LiAlC (Pnma, no. 62) / TASK / computed energy difference ΔEg between the smallest direct and fundamental band gaps in TASK 0.00 eV
LiGaSn2O6 (Pnn2, no. 34) / r²SCAN+rVV10 / electron density-of-states effective mass 0.30 m_e / m*_DOS,h 4.03 m_e / closest approach in energy of the next band to the lowest conduction band in the vicinity of the CBM 2.50 eV / electron effective mass in the lightest direction 0.28 m_e / effective electron mass mn* in the direction of largest mass 0.37 m_e / energy separation between the CBM and the opposite-spin conduction band edge 0.00 eV
CoVO4 (Cc, no. 9) / r²SCAN+U / E_f(V_O) at the surface 0.44 eV
Ba3Zr2S7 (Pnma, no. 62) / r²SCAN+rVV10 / average volume per atom 26.4 A^3/atom; vs measured: Ba3Zr2S7 (I4/mmm): volume 26.55 Å³/atom (295 K, diffraction)
CsAgHfTe2S (P2_1/m, no. 11), (10-1) face / r²SCAN+rVV10 / ionization potential 1.55 eV
KNaCa2Gd4Al2Ti2O16 (Cmm2, no. 35) / r2SCAN / shear modulus 56 GPa / modulus of elasticity in tension 145 GPa
Rb3BaIn2Hf2SbO12 (P3m1, no. 156) / PBEsol / average volume per atom 14.3 A^3/atom
CaLuAlO4 (Pnma, no. 62) / an estimate of Ce³⁺'s light (r²SCAN+U ΔSCF and a learned potential's force constants, scaled to measurement) / estimated Ce³⁺ 5d→4f emission energy 2.86 eV
W2Ge (P4/nmm) / rev-vdW-DF2 / calculated density 15.68 g/cc / decomposition energy ΔEd (compound minus competing phases) 50 meV/atom / DOS(EF) 0.23 per eV per atom
Si12C11 (C222, no. 21) / HSE06 / computed smallest direct gap 2.37 eV
Zn2RhV3O8 (R-3m, no. 166) / r2SCAN / net spin moment 0.00 Bohr magnetons per atom
Zr3N4 (R-3m) / DD-r²SCANH with spin-orbit coupling / computed E_gap 1.97 eV; vs measured: Zr3N4 (phase not stated): band gap 2.2 eV (approximate value)
Ag2HfCl6 (P-31m, no. 162), (0001) face / r²SCAN+rVV10 / E_vac − E_VBM (semilocal DFT) 7.18 eV / electron affinity Eea calculated with a semilocal XC functional 4.18 eV
radium nitrate (Pa-3, no. 205), (111) face / r²SCAN+rVV10 / γ_surf 0.33 J/m^2
Mg2HgZnS4 (I-42m, no. 121) / r2SCAN / calculated density 4.08 g/cc / decomposition energy ΔEd (compound minus competing phases) 28 meV/atom / E_coh per atom 3.25 eV per atom
Ni2IrPt (R-3m), (10-17) surface / r2SCAN / work function φ 4.96 eV
BaAl2Te4 (P2/m, no. 10) / r²SCAN+rVV10 / heat of formation -1.05 eV per atom
Pb7PdCr8O32 (P1) / r2SCAN / bulk modulus B 34 GPa
Tl5Ir3O14 (R-3m, no. 166), (10-11) face / r2SCAN / γ_surf 1.15 J/m^2
KCa5Sb3 (P4/nmm, no. 129) / r²SCAN+rVV10 / bulk modulus B 30 GPa
Bi12HfO20 (I23, no. 197) / r2SCAN / heat of formation -1.49 eV per atom
K2Zr6O6N3 (P-31m) / r2SCAN / heat of formation -2.61 eV per atom
Ca2MnZr3O9 (P-3, no. 147) / r2SCAN / shear modulus 55 GPa / modulus of elasticity in tension 147 GPa
La2GaAl3 (P-6m2, no. 187) / r2SCAN / calculated density 4.69 g/cc / decomposition energy ΔEd (compound minus competing phases) 18 meV/atom / E_coh per atom 4.18 eV per atom / DOS(EF) 0.52 per eV per atom
InHf3S6 (C2/m) / r²SCAN+rVV10 / heat of formation -1.58 eV per atom
SnNbS2 (P2_1/c, no. 14) / r²SCAN+rVV10 / shear modulus 33 GPa / modulus of elasticity in tension 85 GPa
Li6TaSb17O48 (C2, no. 5), (11-1) face / r2SCAN (remark: may be polar) / γ_surf 0.88 J/m^2
GdCu2O4 (C2/c, no. 15) / r²SCAN+U / shear modulus 67 GPa / modulus of elasticity in tension 178 GPa
KNaSrTaO4F (P21/c) / HSE06 / computed smallest direct gap 5.65 eV
GaAlAs2O8 (P-1) / r²SCAN+rVV10 / bulk modulus B 246 GPa
La4Cu2Te3 (C2/m, no. 12), (113) face / PBEsol / γ_surf 0.65 J/m^2
ScCu4P2 (P4_2/mnm, no. 136) / r2SCAN / calculated density 6.47 g/cc / decomposition energy ΔEd (compound minus competing phases) 6 meV/atom / E_coh per atom 4.31 eV per atom / DOS(EF) 0.24 per eV per atom